DFT results

We ran LAK on cubic strontium titanate and found that its volume is 12.2 Å³/atom. In the lab, SrTiO3 (Pm-3m) shows a volume of 11.91 Å³/atom (diffraction).

We ran r²SCAN+D3 on Rh3Sc [Pm-3m] and found that its volume is 14.6 Å³/atom. As measured, Rh3Sc (Pm-3m) has a volume of 14.93 Å³/atom (diffraction).

When Pb3Zr5 [P63/mcm] is calculated with optB86b-vdW, the volume is 23.3 Å³/atom. Experimentally, Pb3Zr5 (P63/mcm) has a volume of 23.04 Å³/atom (diffraction).

When CuNb3O8 [P21/c] is calculated with GGA-PBEsol, the volume is 11.4 Å³/atom. In experiments on it, the volume is 11.67 Å³/atom (diffraction).

When CInZr2 MAX phase [P63/mmc] is calculated with DFT-LDA, the volume is 17.5 Å³/atom.

We ran PBE0 on Yb (ytterbium) [Fm-3m] and found that its volume is 41.8 Å³/atom. In experiments on Yb (P63/mmc), the volume is 41.63 Å³/atom (diffraction).

When KB3O5 (potassium triborate) [P21/c] is calculated with rev-vdW-DF2, the volume is 12.1 Å³/atom.

We ran r²SCAN on UO [Fm-3m] and found that its volume is 14.4 Å³/atom. As measured, it has a volume of 14.89 Å³/atom (diffraction).

We ran revTPSS on BiErO9W2 [Pnma] and found that its volume is 13.7 Å³/atom. In the lab, it shows a volume of 13.79 Å³/atom (293 K, diffraction).

When K2B4O7 [P-1] is calculated with SCAN, the volume is 11.8 Å³/atom. Experimentally, K2B4O7 (P-1) has a volume of 11.92 Å³/atom (diffraction).

When Cr3Si [Pm-3n] is calculated with MACE-MPA-0 (a learned potential that was trained on PBE), at its own relaxed structure and not DFT's, the volume is 11.4 Å³/atom. As measured, Cr3Si (Pm-3n) has a volume of 11.81 Å³/atom (diffraction).

When Li2MoO6Te [P21/c] is calculated with LAK, the volume is 12.6 Å³/atom. When it is measured, the volume is 12.17 Å³/atom (293 K, diffraction).

We ran r²SCAN+rVV10 on Ge2Na2S6Zn [Cc] and found that its volume is 22.7 Å³/atom. In experiments on Ge2Na2S6Zn (Cc), the volume is 22.68 Å³/atom (293 K, diffraction).

When Li2CdGeS4 [Pmn21] is calculated with optB86b-vdW, the volume is 21.2 Å³/atom. When it is measured, the volume is 21.10 Å³/atom (296 K, diffraction).

We ran HSE on Ga4Se7Sn [Pc] and found that its volume is 27.5 Å³/atom. As measured, it has a volume of 26.25 Å³/atom (293 K, diffraction).

We ran r²SCAN on B2 IrZr and found that its volume is 17.9 Å³/atom. Experimentally, it has a volume of 18.26 Å³/atom (diffraction).

We ran optB88-vdW on kagome-staircase nickel orthovanadate and found that its volume is 10.7 Å³/atom. Experimentally, it has a volume of 10.70 Å³/atom (diffraction).

We ran revTPSS on Ni5Pr [P6/mmm] and found that its volume is 13.5 Å³/atom. As measured, it has a volume of 14.17 Å³/atom (diffraction).

We ran r²SCAN on alpha-beryllium bromide and found that its volume is 28.7 Å³/atom. In experiments on it, the volume is 26.77 Å³/atom (diffraction).

When Zr2Co [I4/mcm] is calculated with GGA-PBEsol, the volume is 17.6 Å³/atom. In experiments on it, the volume is 18.62 Å³/atom (diffraction).

We ran HSE on Mg3N4SiSr [I41/a] and found that its volume is 12.4 Å³/atom. As measured, Mg3N4SiSr (I41/a) has a volume of 12.40 Å³/atom (293 K, diffraction).

We ran DFT-LDA on CeWO4Cl [Pc] and found that its volume is 14.7 Å³/atom. In experiments on it, the volume is 15.78 Å³/atom (298 K, diffraction).

We ran r²SCAN0 on CoGa3 [P42/mnm] and found that its volume is 15.5 Å³/atom. In the lab, it shows a volume of 15.60 Å³/atom (diffraction).

We ran rVV10 on L12 AuCu3 [Pm-3m] and found that its volume is 13.8 Å³/atom. Measurements on AuCu3 (Pm-3m) find a volume of 13.08 Å³/atom (diffraction).